Computed values

Q: What does HSE give for EuInZn (Imm2, no. 44) (under biaxial strain of -0.8% in the (001) plane)?
A: The volume is 26.1 Å3/atom.

Task: estimate the r²SCAN+D3(BJ) result for F2O2Pd (P-1, no. 2).
Answer: volume 12.4 Å3/atom

Q: What does BEEF-vdW give for Au2CdGeTe4 (Amm2)?
A: The volume is 33.9 Å3/atom.

Task: estimate the rev-vdW-DF2 result for AgAl8IrPt4 (P2/m, no. 10).
Answer: volume 15.7 Å3/atom

Task: estimate the rVV10 result for C2H6Zn (P21/c) (at 6 GPa).
Answer: volume 7.4 Å3/atom

Task: estimate the r²SCAN result for In5RhSc (P4/mmm, no. 123) (ε_[100] = +1%, uniaxial).
Answer: volume 22.0 Å3/atom

Task: estimate the rev-vdW-DF2 result for Hf2Se4Te2V (C2/m, no. 12) (P = 6 GPa).
Answer: volume 22.1 Å3/atom

Q: What does PET-OMat-S (machine-learned potential) give for Co7Zr (Fm-3m, no. 225)?
A: The volume is 12.0 Å3/atom.

Task: estimate the optB86b-vdW result for CO2 (P42/mnm).
Answer: volume 14.0 Å3/atom
When CO2 (Pa-3) is measured, the volume is 14.82 Å³/atom (150 K, diffraction).

Q: What does PET-OMat-S (machine-learned potential) give for B6Y (Pm-3m, no. 221) (under biaxial strain of +1% in the (110) plane)?
A: The volume is 9.9 Å3/atom.

Q: What does PET-MAD-S 1.6 (machine-learned potential) give for HfO10V2W (P4, no. 75) (P = 5 GPa)?
A: The volume is 12.3 Å3/atom.

Task: estimate the r²SCAN result for InSc2Se (R-3m, no. 166) (ε_[11-20] = -3%, uniaxial).
Answer: volume 22.2 Å3/atom